Simulation summary

Q: What does r2SCAN+D3(BJ) give for demicheleite-(I) (BiSI)?
A: The lattice constant a is 8.600 Å, the lattice constant b is 4.173 Å and the lattice constant c is 10.39 Å.
Measurements on it find a = 8.513, b = 4.176, c = 10.262 Å (powder X-ray diffraction, on the paper's own axes).